First-principles data

| Crystal | Space group | System | Method | Remark | Highest zone-center phonon frequency [cm⁻¹] | measured |
|---|---|---|---|---|---|---|
| LiO2Cl | Cmcm | at 3 GPa | r²SCAN+D3(BJ) | without LO-TO splitting | 860 | - |
| Fe3PbGe2 | P-6m2 | on the lattice of Fe3Sn2Pb | MACE-MPA-0 (machine-learned potential) | without LO-TO splitting | 187 | - |
| ilmenite-type magnesium metagermanate | - | +1.5% equibiaxial strain in (10-10) | HSE06 hybrid DFT | without LO-TO splitting | 710 | unstrained MgGeO3 (R-3): highest zone-centre phonon = 722 cm⁻¹ (powder, Raman and infrared spectroscopy) |
| PdPb2 | I4/mcm | - | PET-MAD-S 1.6 (machine-learned potential) | without LO-TO splitting | 134 | - |
| CdSnAsSb | Cc | - | DFT (PBEsol) | without LO-TO splitting | 214 | - |
| Ag$_{2}$B | Pnnm, No. 58 | - | PET-OMat-S (machine-learned potential) | without LO-TO splitting | 496 | - |
| AgBa$_{2}$Br$_{5}$ | C2/c, No. 15 | in the AgPb$_{2}$Br$_{5}$ lattice | DFT (PBEsol) | without LO-TO splitting | 163 | - |
| NiPdZn$_{10}$ | C2/m, No. 12 | - | DFT (PBEsol) | without LO-TO splitting | 229 | - |
| CNVZr | I4$_{1}$md, No. 109 | - | DFT (PBEsol) | without LO-TO splitting | 694 | - |
| LaZn2GaAl | Imm2 | - | DFT (PBEsol) | without LO-TO splitting | 270 | - |
| CaCu | Cmcm, No. 63 | - | DFT (PBEsol) | without LO-TO splitting | 202 | - |
| Al$_{4}$Ga$_{3}$InSb$_{8}$ | R3m, No. 160 | - | MACE-MPA-0 (machine-learned potential) | without LO-TO splitting | 292 | - |
| Ge$_{2}$Si | Imm2, No. 44 | - | MACE-MPA-0 (machine-learned potential) | without LO-TO splitting | 337 | - |
| Fe$_{3}$Pd$_{2}$Pt | Cmmm, No. 65 | - | r2SCAN meta-GGA | without LO-TO splitting | 246 | - |
| CoSi$_{2}$Zr$_{2}$ | C2/m, No. 12 | under uniaxial strain of -0.8% in the [010] direction | r2SCAN meta-GGA | without LO-TO splitting | 426 | - |
| Al$_{2}$In$_{3}$P$_{4}$Sb | Imm2, No. 44 | under uniaxial strain of -0.8% in the [100] direction | HSE06 hybrid DFT | without LO-TO splitting | 420 | - |
| Au$_{2}$CdS$_{3}$SiTe | Cm, No. 8 | - | DFT (PBEsol) | doubtful: it relaxed to a cell whose proportions differ from the given one's by over 8%; without LO-TO splitting | 481 | - |
| HfTe2 | P63mc | - | r²SCAN+rVV10 | without LO-TO splitting | 188 | - |
| AlAs$_{7}$Ga$_{3}$In$_{3}$ | R3m, No. 160 | in the In$_{3}$Ga$_{3}$AlSb$_{7}$ lattice | r2SCAN meta-GGA | without LO-TO splitting | 289 | - |
| 1T-PtSe2 | P-3m1 | +1.5% uniaxial strain along [11-20] | DFT-LDA | doubtful: it relaxed to a cell whose proportions differ from the given one's by over 8%; without LO-TO splitting | 219 | - |
| B20 nickel monosilicide | - | - | PET-OMAD-S (machine-learned potential) | without LO-TO splitting | 380 | NiSi (Pnma): highest zone-centre phonon = 398 cm⁻¹ (film, Raman scattering at room temperature) |
| Mg$_{2}$PRb$_{2}$Sb | P4mm, No. 99 | - | DFT (PBEsol) | without LO-TO splitting | 294 | - |
| BeCdSe$_{2}$ | I-42d, No. 122 | - | r2SCAN meta-GGA | without LO-TO splitting | 488 | - |
| BiRhZr | F-43m, No. 216 | -1% equibiaxial strain in (001) | DFT (PBEsol) | without LO-TO splitting | 201 | - |
| GeAsSe | Pnna | +2.25% uniaxial strain along [010], other dimensions held | rVV10 | without LO-TO splitting | 289 | - |
| HfNb$_{2}$O$_{8}$Sr | P-3m1, No. 164 | in the SrHfV$_{2}$O$_{8}$ lattice | r2SCAN meta-GGA | without LO-TO splitting | 1043 | - |
| MnO$_{6}$Sn$_{2}$Zn | R3, No. 146 | - | MACE-MPA-0 (machine-learned potential) | without LO-TO splitting | 578 | - |
| tetragonal CHN | - | at a pressure of 1.5 GPa | vdW-DF-C09 | without LO-TO splitting | 2804 | - |
| scheelite calcium tungstate | - | +3% strain along [001], no Poisson relaxation | SevenNet-l3i5 (machine-learned potential) | without LO-TO splitting | 850 | unstrained CaWO4 (I41/a): highest zone-centre phonon = 910 cm⁻¹ (spontaneous Raman) |
| B4 magnesium selenide | - | -1.5% equibiaxial strain in (10-10) | r2SCAN meta-GGA | without LO-TO splitting | 299 | - |
| LiNbO3-type zinc metastannate | - | - | DFT (PBEsol) | without LO-TO splitting | 669 | - |
| AgBa$_{2}$O$_{6}$Re | Fm-3m, No. 225 | - | vdW-DF3-opt2 | without LO-TO splitting | 808 | - |